{"formula": "La3Co7Pd2", "sg": "R-3m", "xc": "r2SCAN meta-GGA", "theoretical density [g/cm³]": 8.687, "average nearest-neighbor distance [Å]": 2.640, "a [Å]": 5.032, "c-axis lattice parameter [Å]": 27.25, "Co-site bond distance averaged over the first neighbor shell [Å]": 2.603}
{"formula": "Lu2CrAlO6", "sg": "P4/mmm", "xc": "AM05", "remark": "not the ground state", "calculated band gap [eV]": 0.31}
{"formula": "RuPt3", "sg": "P4/nmm", "case": "at 10 GPa", "xc": "DFT-LDA", "mean density of states in a window of roughly ±0.2 eV centred on EF [states/eV per atom]": 1.255}
{"formula": "Co2In2SnSb", "sg": "R3m", "xc": "DFT (PBEsol)", "mean atomic volume [A^3/atom]": 19.0}
{"formula": "Na3Li3Zn2NiO6", "sg": "P31m", "xc": "PBEsol+SOC", "largest single-site spin moment (m_max) [Bohr magnetons]": 1.440, "maximum on-site orbital magnetic moment (absolute value) [Bohr magnetons]": 0.366}
{"formula": "NiCo4Ge2", "sg": "R-3m", "case": "+1.5% biaxial strain in the (0001) plane", "xc": "HISS", "calculated band gap [eV]": 0.00}
{"formula": "Sr2PtAuGa12", "sg": "I4/mmm", "xc": "r2SCAN meta-GGA", "theoretical density [g/cm³]": 7.383, "average nearest-neighbor distance [Å]": 2.649, "a [Å]": 6.259, "Ga-site bond distance averaged over the first neighbor shell [Å]": 2.804}
{"formula": "RhCoNi2Pt2", "sg": "P1", "case": "on the lattice of RhCoNi2Ag2", "xc": "DFT (PBEsol)", "mean density of states in a window of roughly ±0.2 eV centred on EF [states/eV per atom]": 1.381, "spin polarisation near the Fermi level [%]": -51.45, "largest single-site spin moment (m_max) [Bohr magnetons]": 2.018}
{"formula": "MnHg3Se4", "sg": "P-43m", "case": "spins alternating (001) planes", "xc": "WC", "net magnetic moment μ [Bohr magnetons per atom]": 0.00}
{"formula": "Rb2PdNiH6", "sg": "P-3m1", "case": "on the lattice of K2PdNiH6", "xc": "DFT (PBEsol)", "compression modulus [GPa]": 39}
{"formula": "Mn3Ga", "sg": "Fm-3m", "xc": "r2SCAN meta-GGA", "remark": "not the ground state", "theoretical density [g/cm³]": 6.664, "average nearest-neighbor distance [Å]": 2.667, "a [Å]": 6.160, "mean distance d_avg of the 8 nearest atoms from the Mn site [Å]": 2.667, "experimental value": "Mn3Ga (D0_3, Fm-3m): a = 5.91 Å (cubic, out-of-plane parameter, film on V (001)); Mn3Ga (tetragonal, I4/mmm): density = 7184 kg/m³ (300 K, from X-ray cell)"}
{"formula": "KLiAgAs", "sg": "R3m", "xc": "MACE-MPA-0 (machine-learned potential)", "wavenumber of the lowest-lying optical phonon at the Brillouin zone centre (negative if imaginary) [cm⁻¹]": 55.24}
{"formula": "CsCr5Se8", "sg": "C2/m", "case": "at 1 GPa", "xc": "PBEsol+DMFT", "maximum long-time d-shell magnetic moment in the paramagnetic phase [Bohr magnetons]": 3.198, "instantaneous d-shell moment (maximum over sites) [Bohr magnetons]": 3.409}
{"formula": "cesium hexafluorobromate", "sg": "R-3m", "xc": "PET-MAD-S 1.6 (machine-learned potential)", "mean atomic volume [A^3/atom]": 18.4, "experimental value": "CsBrF6 (R-3): volume = 17.48 Å³/atom (diffraction)"}
{"formula": "Sr3Ga2O6", "sg": "R-3c", "xc": "r2SCAN meta-GGA", "effective mass of electrons [m_0]": 0.47}
{"formula": "Hg7STe6", "sg": "I-4m2", "xc": "r2SCAN meta-GGA", "mean atomic volume [A^3/atom]": 34.1}
{"formula": "Mg7MnO8", "sg": "P4/mmm", "xc": "r2SCAN meta-GGA", "mean atomic volume [A^3/atom]": 9.5}
{"formula": "Gd2B3C2", "sg": "Cmmm", "case": "+1.5% uniaxial strain along [001]", "xc": "HSE06 hybrid DFT", "calculated band gap [eV]": 0.00}
{"formula": "CrWN2", "sg": "Pmm2", "case": "+1.6% biaxial strain in the (001) plane", "xc": "r2SCAN meta-GGA", "mean atomic volume [A^3/atom]": 9.4}
{"formula": "ordered Al0.5In0.5SiTe3", "sg": "P312", "xc": "PBEsol+D3", "GH [GPa]": 20.16, "E_VRH [GPa]": 50.71, "elastic tensor component C11 [GPa]": 96.98, "elastic tensor component C12 [GPa]": 30.14, "elastic tensor component C13 [GPa]": 14.39}
{"formula": "Ir2CuAl4", "sg": "R-3m", "case": "+1.5% biaxial strain in the (0001) plane, other dimensions held", "xc": "rMS-RPBEl", "calculated band gap [eV]": 0.00}
{"formula": "ordered CsHgBrI1.5Cl0.5", "sg": "Pm", "case": "+1.6% uniaxial strain along [001]", "xc": "DFT-LDA", "remark": "doubtful: the cell may not be fully relaxed", "effective mass of electrons [m_0]": 0.39}
{"formula": "CaCu2ZnO4", "sg": "Pmmm", "xc": "rev-vdW-DF2", "formation energy [eV per atom]": -1.39}
{"formula": "Hf5N4", "sg": "R-3m", "xc": "PET-MAD-S 1.6 (machine-learned potential)", "mean atomic volume [A^3/atom]": 12.9}